Computed values

formula; space group; system; method; volume [Å³ per atom]; measured
NbP₆O₁₂; R3̄, no. 148; -; r2SCAN+D3(BJ); 14.4; -
SnScO; P4/nmm, no. 129; -; r2SCAN; 17.5; -
Nb2VNi; Ama2; +0.8% uniaxial strain along [010]; HSE06; 14.9; -
Al₃WTi₂; Cmmm, no. 65; -; mBEEF; 15.4; -
RhIr₂CoY₂; C2/m, no. 12; -; r2SCAN; 17.0; -
Pd₆Si; P4/mmm, no. 123; -; PET-OMat-S (machine-learned potential); 15.4; -
Pd₄Mo; I4/m, no. 87; biaxially strained by +3% in the (001) plane; r2SCAN; 15.2; -
HgZnCd₄Se₆; P1, no. 1; -; HSE06; 28.0; -
SnPTe₃; Pm, no. 6; Pm atomic arrangement with 50% mixed pairs; PBEsol; 28.9; -
C₈H₆Se₂; P2₁/c, no. 14; at 2 GPa; HSE06+D3; 11.0; -
AuKSe₂; P4/mbm, no. 127; -; PBEsol; 27.1; volume = 27.16 Å³/atom (diffraction)
PtRh₆Mg; C2/m, no. 12; at 5 GPa; r2SCAN; 13.9; -
Pt₂V₂Se₅Te₃; P3m1, no. 156; AFM, alternating (0001) planes; rev-vdW-DF2; 22.6; -
Pt8Li; I4/mmm; -; r2SCAN; 14.8; -
ScCuGa2; Cmcm; -; PBEsol; 15.6; -
LiYI4; P21/m; -; rev-vdW-DF2; 37.2; -